DFT results

1. rock-salt HfN, -3% equibiaxial strain in (001): DFT-PBE cell volume per atom 11.2 Å³/atom; vs measured: unstrained HfN (Fm-3m): volume 11.53 Å³/atom (diffraction)
2. Cu5Pt (C2/m, No. 12), +0.5% uniaxial strain parallel to [001]: DFT-r2SCAN DOS within ~0.2 eV of E_F 0.299 states/eV per atom, total energy per atom referenced to zero strain 0.102 meV per atom, stress along the uniaxial loading direction (positive for tension) 0.627 GPa
3. ordered Ge0.25Si0.75O2 (P312, No. 149): rigid-ion Morse (force field) cell volume per atom 17.6 Å³/atom
4. Mn3CaTe4 (P-3m1, No. 164): DFT-PBE (remark: not the ground state) cell volume per atom 25.4 Å³/atom
5. VSe2 (R-3m, No. 166), using the TaSe2 cell parameters: PBE+D3(BJ) average nearest-neighbor distance 2.508 angstrom, average distance from the V site to its 6 nearest neighbors 2.508 angstrom
6. ordered W0.75Mo0.25O3 (P4/mmm, No. 123), +1.2% equibiaxial strain in (110): DFT-r2SCAN strain perpendicular to the (110) plane -0.930 %
7. ordered NiGe0.5Si0.5 (Pmn2_1, No. 31): PET-MAD-S 1.6 (machine-learned potential) cell volume per atom 12.6 Å³/atom
8. AlMn3Mg2Te8 (R-3m, No. 166): DFT-r2SCAN magnetic moment per atom 0.86 μ_B/atom
9. GaAl3As4 (Amm2), +1.5% uniaxial strain along [100]: DFT-PBEsol cell volume per atom 23.0 Å³/atom
10. AgCu2AuSn2 (I4mm), +2% biaxial strain in the (100) plane: DFT-PBE DOS within ~0.2 eV of E_F 0.343 states/eV per atom, total energy per atom referenced to zero strain 4.921 meV per atom, ⟨σ_∥⟩ (tension positive) 1.937 GPa
11. Bi4P2Te5Se (P3m1): MACE-MPA-0 (machine-learned potential) cell volume per atom 32.3 Å³/atom
12. Ti2W5 (Fmmm), +2% uniaxial strain along [100], other dimensions held: PET-OMAD-S (machine-learned potential) total energy per atom referenced to zero strain 6.324 meV per atom, stress along the uniaxial loading direction (positive for tension) 6.362 GPa
13. cubic perovskite MnRbF3, -4.5% equibiaxial strain in (001): DFT-PBEsol magnetic moment per atom 0.00 μ_B/atom
14. LaLuSi2O7 (C2), +4.5% shear strain between [100] and [010]: DFT-r2SCAN conduction-band effective mass 0.56 m₀
15. Mo2WZrN4 (P-3m1, No. 164), -1.5% equibiaxial strain in (11-20): SevenNet-l3i5 (machine-learned potential) total energy per atom referenced to zero strain 6.950 meV per atom, ⟨σ_∥⟩ (tension positive) -6.741 GPa
16. AlGa4BN6 (P3m1, No. 156): PET-MAD-S 1.6 (machine-learned potential) VRH shear modulus G 76.79 GPa, VRH-averaged elastic modulus E 205.0 GPa, elastic stiffness constant C11 296.0 GPa, elastic stiffness constant C12 199.7 GPa, elastic stiffness constant C13 99.70 GPa, elastic stiffness constant C33 477.8 GPa
17. β-BiAgSe2, under biaxial strain of +1.6% in the (10-10) plane, other dimensions fixed: GLLB-SC calculated direct band gap 1.433 eV
18. TiHf2C3 (I4/mmm, No. 139): DFT-r2SCAN E_form -1.06 eV atom⁻¹
19. rutile CrO2 (P42/mnm): DFT-PBEsol cell volume per atom 9.3 Å³/atom; vs measured: volume 9.50 Å³/atom (diffraction)
20. ordered VS0.75Se0.75Te0.5 (Pm, No. 6): DFT (LDA) (remark: doubtful: it includes the strain energy of another functional's geometry) E_form -0.77 eV atom⁻¹
21. ordered Sn0.2Si0.8C (P3m1, No. 156), under biaxial strain of +1.6% in the (0001) plane, other dimensions fixed: PET-OMAD-S (machine-learned potential) total energy per atom referenced to zero strain 8.599 meV per atom, ⟨σ_∥⟩ (tension positive) 7.364 GPa
22. L12 Ni3Mn: DFT-PBEsol density 8.916 g/cm^3, average nearest-neighbor distance 2.478 angstrom, unit cell dimension a 3.504 angstrom, average distance from the Ni site to its 12 nearest neighbors 2.478 angstrom; vs measured: a = 3.59 Å (295 K)
23. ordered Sc0.875Ga0.125N (P2/m, No. 10): DFT-PBE density 4.542 g/cm^3, average nearest-neighbor distance 2.231 angstrom, unit cell dimension a 5.518 angstrom, b 3.175 angstrom, unit cell dimension c 10.50 angstrom, conventional-cell β 99.48 °
24. Au2Mn (I4/mmm, No. 139), +1.6% equibiaxial strain in (001): rSCAN magnetic moment per atom 1.41 μ_B/atom; vs measured: unstrained Au2Mn (I4/mmm): saturation moment per atom 1.16 μB (in a saturating field, field-induced ferromagnetic state, above 20 kOe)
25. FeMnPdNi (Pmmm), -2% uniaxial strain along [010]: DFT-PBE unit cell dimension a 3.670 angstrom, b 3.712 angstrom, unit cell dimension c 3.837 angstrom, density 8.764 g/cm^3, average nearest-neighbor distance 2.610 angstrom, shortest bond length from Mn to its first coordination sphere 2.610 angstrom
26. PtZrS4 (P2/m, No. 10), +1% uniaxial strain parallel to [010]: PBE+D3(BJ) cell volume per atom 19.8 Å³/atom
27. ordered Sn0.5Ge0.5O (P4/nmm, No. 129): DFT (LDA) calculated direct band gap 0.807 eV
28. AlB5N4As2 (P3m1, No. 156), using the AlB5N4P2 cell parameters: r²SCAN+rVV10 average nearest-neighbor distance 1.761 angstrom, average distance from the As site to its 3 nearest neighbors 2.015 angstrom
29. ordered Sn0.5Ge0.5O2 (I4_1md, No. 109): rigid-ion Morse (force field) cell volume per atom 10.7 Å³/atom
30. HfSi2N4 (P2_1/m, No. 11), using the GeSi2N4 cell parameters: DFT-PBEsol (remark: doubtful) conduction-band effective mass 1.11 m₀
31. NiCo2VSi2 (Pmn2_1, No. 31), external pressure of 6 GPa: DFT-PBE longest V bond length in the first coordination shell 2.828 angstrom, change in cell volume -2.782 %
32. ordered W0.5Mo0.5Se2, nanosheet, ε = +2.25% along the shortest lattice translation, zero transverse strain: revPBE calculated direct band gap 1.476 eV